Simulation summary

PBE run on Cs2SiF6 [Fm-3m] finished: shear modulus (Hill average) = 6.16 GPa, Young's modulus (Hill average) = 16.42 GPa, elastic constant C11 = 24.83 GPa, elastic constant C12 = 12.07 GPa, elastic constant C44 = 6.02 GPa
HSE06@PBE run on HgGeBr6, 2D form finished: calculated band gap = 2.49 eV
PBE run on ordered HgS0.625Se0.375 [P3m1, trigonal], +0.8% axial strain in the [0001] direction finished: calculated band gap = 0.00 eV
SevenNet-l3i5 (machine-learned potential) run on ordered InP0.5As0.5 [Pm, monoclinic] finished: volume = 28.0 Å³ per atom
PBE0@PBE run on ordered GeS0.25Se0.5Te0.25 [Pm, monoclinic] finished: calculated smallest direct gap = 1.886 eV
PBE run on KPb2PBr2 [P-6m2, hexagonal], at a pressure of 2 GPa finished: volume = 30.6 Å³ per atom
RPBE run on AgCuAl2 [P-6m2, hexagonal] finished: density of states within about 0.2 eV of the Fermi level = 0.260 states/eV per atom, mean Fermi velocity = 8.919 10⁵ m/s
LDA run on Rb2Cs2PCl [R-3m, rhombohedral] finished: bulk modulus = 13 GPa
BLYP run on SrSnBi2 [I4/mmm, tetragonal], -0.8% axial strain in the [110] direction (remark: doubtful: it relaxed to a cell whose proportions differ from the given one's by over 8%) finished: volume = 37.6 Å³ per atom
PBEsol run on octalithium stannate [R-3, rhombohedral] (remark: doubtful) finished: hole mass (harmonic mean over directions) = 2.036 m_e
r²SCAN run on Y3ScO6 [Cmc21, orthorhombic] finished: energy relative to the P3m1 structure = -36.17 meV/atom
vdW-DF run on scandium aluminate [R32, rhombohedral], -2% axial strain in the [0001] direction (remark: doubtful) finished: mean electron mass = 1.99 electron masses
revTPSS run on Cu2NiPbS4 [I-4], +0.8% uniaxial strain along [001] finished: calculated band gap = 0.00 eV
LDA run on SrHfMn2Ga10 [Pmmm, orthorhombic], (001) biaxial strain, ε = +1.2% finished: calculated band gap = 0.00 eV
r²SCAN run on InCuO [P4322, tetragonal], at a pressure of 6 GPa finished: calculated band gap = 0.00 eV
PBE run on In2GaSb3 [I-4m2] finished: energy of formation = -0.12 eV per atom
PBEsol run on B4P2AsSb [Pmm2, orthorhombic], uniaxially strained by +2% along [001], zero transverse strain (remark: without LO-TO splitting) finished: top optical phonon = 717 cm⁻¹
PBE run on Pb2ZrSnO6 [Pmm2, orthorhombic], -0.75% axial strain in the [100] direction finished: volume = 14.6 Å³ per atom
SevenNet-l3i5 (machine-learned potential) run on MgFeO3 [R-3], +2% biaxial strain in the (0001) plane finished: energy relative to the unstrained cell = 5.830 meV/atom, mean in-plane stress, positive in tension = 4.490 GPa
revPBE run on VNbS4 [Cmmm, orthorhombic] finished: energy of formation = -0.88 eV per atom
r²SCAN+rVV10 run on gold dioxide [Fmmm, orthorhombic], (001) biaxial strain, ε = +3% finished: density of states within about 0.2 eV of the Fermi level = 0.834 states/eV per atom, mean Fermi velocity = 2.484 10⁵ m/s, energy relative to the unstrained cell = 16.40 meV/atom, mean in-plane stress, positive in tension = 5.487 GPa
MACE-MPA-0+D3(BJ) (machine-learned potential) run on zirconium orthosilicate [Pmc21, orthorhombic] finished: volume = 17.6 Å³ per atom [expt.: ZrSiO4 (I41/amd): volume = 10.94 Å³/atom (diffraction)]
r²SCAN run on Li2CdSnS4 [Pmn21, orthorhombic], (010) biaxial strain, ε = +3% finished: longest distance from Li to its first shell of neighbours = 2.501 Å, strain normal to the (010) plane = -2.772 %
r²SCAN run on LuRu3C [Pm-3m, cubic], under biaxial strain of +2.4% in the (110) plane, other dimensions fixed finished: density of states within about 0.2 eV of the Fermi level = 0.610 states/eV per atom, energy relative to the unstrained cell = 26.88 meV/atom, mean in-plane stress, positive in tension = 12.16 GPa